We ran PBE0@PBE on zinc-blende AlAs and found that its calculated smallest direct gap is 3.182 eV. In the lab, it shows a smallest direct gap of 3.02 eV (zincblende, 300 K).
When the (010) facet of nickel silicide (NiSi) (Pmmn) (11.4 Å thick) is calculated with DFT (PBE), the mean distance to the nearest neighbour is 2.329 Å, the distance between the film's outermost nuclei is 9.870 Å and the shortest distance between two atoms is 2.280 Å.
We ran MACE-MPA-0 (machine-learned potential) on Pt3ZnNi2 (C2/m) and found that its formation energy is -0.24 eV/atom.
When the (010) facet of magnesium cadmium zinc oxide (MgCdZn4O6) (Cm) (15.1 Å thick) is calculated with vdW-DF-cx, the calculated smallest direct gap is 1.234 eV.
We ran r2SCAN meta-GGA on In2Ga3AsN4 (P1) and found that its volume is 14.8 Å³/atom.
When a Zn_Al center (site 2 of 3) in tetragonal ZrAl3 (with 16.7% zinc) is calculated with DFT-LDA, the density of states within about 0.4 eV of the Fermi level is 0.312 states/eV per atom.
When H8AsPF2 (Cm) is calculated with DFT-LDA (remark: doubtful), the hole mass (harmonic mean over directions) is 4.275 m_e.
We ran DFT (PBEsol) on RhGe (Pnma) and found that its volume is 14.9 Å³/atom. In experiments on RhGe (Pnma), the volume is 15.01 Å³/atom (diffraction).
We ran DFT (PBEsol) on the (001) facet of C54-TiSi2 (6.4 Å thick) (remark: doubtful: it includes the strain energy of another functional's geometry) and found that its surface energy is 2.25 J/m2.
When a neutral Ti vacancy in TiNbMoSi6 (P2) (36-atom cell, from the pure elements) is calculated with DFT (PBEsol), the formation energy is 3.76 eV.
When the (010) facet of indium gallium aluminum arsenide (InGaAlAs3) (Imm2) (6.2 Å thick) is calculated with r²SCAN+D3(BJ), the calculated smallest direct gap is 1.082 eV.
When a Ni_Al center in Th-Al compound ThAl2 (Fd-3m) (1-in-16 replacement) is calculated with r2SCAN meta-GGA, the density of states within about 0.4 eV of the Fermi level is 0.772 states/eV per atom.
We ran DFT-LDA on a sheet of In2SeS (R3m) (3 layers) and found that its electron effective mass is 0.15 m_e.
We ran DFT-LDA on the (001) facet of zirconium nitride (Zr2N) (P4_2/mnm) (4.9 Å thick) and found that its work function is 2.97 eV.
When the (111) facet of CaF2-type CoSi2 (18.3 Å thick) is calculated with DFT-LDA, the density of states within about 0.2 eV of the Fermi level is 0.469 states/eV per atom.
When a (100) film of HgIn2 (about 9 Å thick, with Au for the outermost Hg) is calculated with DFT-LDA, the work function is 4.37 eV.
When a Br_S center (site 1 of 4) in tungsten molybdenum sulfide (W3MoS8) (Pmm2) (1-in-16 replacement) is calculated with PBE+D3(BJ), the substitution energy is 1.94 eV.
We ran DFT (PBEsol) on the (110) facet of hafnium titanium niobium nitride (HfTiNbN3) (I4mm) (6.6 Å thick) and found that its surface energy is 1.58 J/m2.
We ran DFT-LDA on the V-Pt compound VPt3 (Pm-3m) (remark: doubtful: it includes the strain energy of another functional's geometry) and found that its formation energy is -0.40 eV/atom. When VPt3 (I4/mmm) is measured, the formation enthalpy is -110 kJ/mol, or -0.284 eV/atom (direct synthesis calorimetry at 1473 K).
When Au3AsS3 (R3c) is calculated with DFT (PBEsol), the elastic Debye temperature is 139.5 K.
When the La-In compound LaIn3 (Pm-3m) is calculated with rSCAN, the density of states within about 0.4 eV of the Fermi level is 0.459 states/eV per atom.
When a Cd_In center in delafossite CuInO2 (1-in-7 replacement) is calculated with MACE-MPA-0+D3(BJ) (machine-learned potential), the substitution energy is 1.45 eV.
We ran DFT (PBE) on the (11-20) facet of scandium zinc aluminum oxide (ScZnAlO4) (R3m) (4.8 Å thick) and found that its electron affinity is 2.61 eV.
When a 2D sheet of indium sulfide (InS) (P6_3/mmc) (3-layer slab) is calculated with rev-vdW-DF2, the electron effective mass is 0.20 m_e.